First-principles data

Crystal & Symmetry & Functional & Remark & Atomic volume [Å3/atom] & measured \\
\hline
In3Ru & P4_2/mnm & rev-vdW-DF2 & - & 22.6 & - \\
rocksalt silver chloride & - & optB88-vdW & - & 21.6 & volume = 21.33 Å³/atom (diffraction) \\
GeLi2Zn & F-43m & r2SCAN0 & - & 14.1 & volume = 14.28 Å³/atom (diffraction) \\
CoP & Pnma & r2SCAN+D3 & - & 11.1 & volume = 11.66 Å³/atom (diffraction) \\
ScSI & Pmmn & revPBE & it relaxed far from the starting structure & 40.6 & - \\
rutile-type iridium oxide & - & r2SCAN+D3 & - & 10.6 & volume = 10.68 Å³/atom (diffraction) \\
bixbyite-type thulium(III) sulfide & - & r2SCAN & - & 24.3 & volume = 24.35 Å³/atom (diffraction) \\
Ba3O15Sr2Ti5 & C2/m & optB86b-vdW & - & 12.4 & - \\
Y3Fe5O12 & Ia-3d & r2SCAN & - & 12.0 & volume = 11.85 Å³/atom (diffraction) \\
Cu3KS2 & C2/m & HSE06+D3 & - & 16.8 & volume = 18.23 Å³/atom (diffraction) \\
tetragonal Fe2B & I4/mcm & vdW-DF2 & - & 9.5 & volume = 9.24 Å³/atom (diffraction) \\
tetraindium triselenide (In4Se3) & Pnnm & revPBE+D3 & - & 27.1 & - \\
NbN & Fm-3m & optB86b-vdW & - & 10.7 & volume = 10.47 Å³/atom (diffraction) \\
orthorhombic LaFeO3 & Pnma & LDA & - & 10.7 & volume = 12.11 Å³/atom (diffraction) \\
Ru3Sn7 & Im-3m & BLYP & - & 22.7 & volume = 20.46 Å³/atom (293 K, diffraction) \\
chalcopyrite CuInS2 & I-42d & r2SCAN+D4 & - & 21.0 & volume = 21.04 Å³/atom (diffraction) \\